Computed values

Calculations on rhombohedral nickel subselenide in R32 ((0001) plane strained biaxially by -1.5%) with DFT (r2SCAN) yield a density of states within about 0.2 eV of the Fermi level of 0.406 states/eV per atom, an energy relative to the unstrained cell of 5.954 meV/atom and a mean in-plane stress, positive in tension of -4.157 GPa.

With DFT (PBEsol), we obtain for CsErSe₄ in #125 (+0.8% [001] uniaxial strain) (remark: not the ground state) a mean transverse strain of -0.138 %.

Calculations on GaSn$_3$ in Fm$\bar{3}$m (in the GaPb$_3$ lattice) with DFT (r2SCAN) yield a theoretical band gap of 0.00 eV.

With DFT (r2SCAN), we obtain for YSc$_2$InN$_4$ in I4/mmm (+2.25% shear deformation between [110] and [001]) a theoretical band gap of 1.04 eV.

With PET-OMat-S+D3(BJ) (machine-learned potential), we obtain for ordered GaSe$_{0.5}$S$_{0.5}$ in R3m (+2.25% shear deformation between [1$\bar{1}$00] and [0001]) an energy relative to the unstrained cell of 0.326 meV/atom and a shear stress of 0.221 GPa.

With DFT-LDA, we obtain for Ta2Nb4C3N3 in P3m1 a volume of 10.7 Å³ per atom.

Calculations on LuFePt in Imma with DFT (PBE) yield a density of 13.83 g/cm³, a mean distance to the nearest neighbour of 2.704 Å, a lattice constant a of 4.995 Å, a lattice constant b of 5.489 Å, a lattice constant c of 7.463 Å and a mean distance from the Lu site to its 16 nearest neighbours of 3.116 Å.

Calculations on CaGaGeH in P3m1 (-1% biaxial strain in the (0001) plane) with PET-OMAD-S (machine-learned potential) yield an energy relative to the unstrained cell of 1.658 meV/atom and a mean in-plane stress, positive in tension of -1.575 GPa.

Calculations on Cd$_2$Bi$_2$Te$_5$ in P$\bar{3}$m1 with DFT-LDA (remark: doubtful: it includes the strain energy of another functional's geometry) yield a formation energy of -0.13 eV per atom.

With DFT (PBE), we obtain for a sheet of stannous sulfide an ionization potential of 4.64 eV.

With PET-OMat-S (machine-learned potential), we obtain for PtNi$_3$Al$_4$ in Pm a bulk modulus of 154 GPa.

Calculations on NbMoN$_2$ in P$\bar{3}$m1 ((11$\bar{2}$0) plane strained biaxially by +1%) with DFT (PBEsol) yield a density of states within about 0.2 eV of the Fermi level of 0.405 states/eV per atom, an energy relative to the unstrained cell of 4.547 meV/atom and a mean in-plane stress, positive in tension of 7.122 GPa.

Calculations on FeAsCl in Pmn2$_1$ (under an applied pressure of 5 GPa) with r2SCAN0 yield a theoretical smallest direct gap of 2.758 eV.

With DFT-LDA, we obtain for Ni$_3$GaBi in P$\bar{6}$m2 a volume of 14.7 Å³ per atom.

Calculations on InGa$_2$ScN$_4$ in P3m1 (ε_[0001] = +0.5%, uniaxial) with HSEsol yield a theoretical smallest direct gap of 2.189 eV.

Calculations on InGa$_2$Al$_2$P$_5$ in Imm2 (-3.6% biaxial strain parallel to (010), zero out-of-plane strain) with vdW-DF-cx yield a mean electron effective mass of 0.36 electron masses.

Calculations on a sheet of gallium monoselenide with r2SCAN+SOC yield a mean in-plane Young's modulus of the sheet of 77.29 N/m.

Experiment gives unstrained Ba2ZnTeO6 (12-layer polytype, R-3m) a band gap of 3.52 eV (powder, UV-visible absorption). Calculations on Ba$_2$ZnTeO$_6$ in Fm$\bar{3}$m ((001) plane strained biaxially by -2%) with HSE06@PBE yield a theoretical band gap of 2.46 eV.

Calculations on SnMoS$_2$Se$_2$ in P3m1 with optB88-vdW yield a density of states within about 0.2 eV of the Fermi level of 0.278 states/eV per atom.

With DFT (PBEsol), we obtain for Li$_2$BiNbO$_6$ in R3 (in the Li$_2$TaNbO$_6$ lattice) a mean distance to the nearest neighbour of 1.986 Å and a mean distance from the Bi site to its 6 nearest neighbours of 2.122 Å.

Calculations on Ge$_2$Si$_5$C$_5$ in Cm (under an applied pressure of 12 GPa) with DFT (r2SCAN) (remark: doubtful: the cells may differ in a second way, such as a distortion that only some of them made, so their differences needn't come from the stated change) yield a change in volume of -13.13 %.

Calculations on Li$_3$Ag in Fm$\bar{3}$m with DFT-LDA yield a lowest optical phonon at the zone centre (negative if imaginary) of 185.5 cm⁻¹.

Calculations on In$_2$GaAl$_4$P$_7$ in Imm2 ((001) plane strained biaxially by +0.5%) with DFT (PBE) yield a volume of 22.4 Å³ per atom.

With DFT (PBE), we obtain for Pb2RuNbO6 in P4/mmm (at 1.5 GPa) a net magnetic moment of 0.00 μB per atom.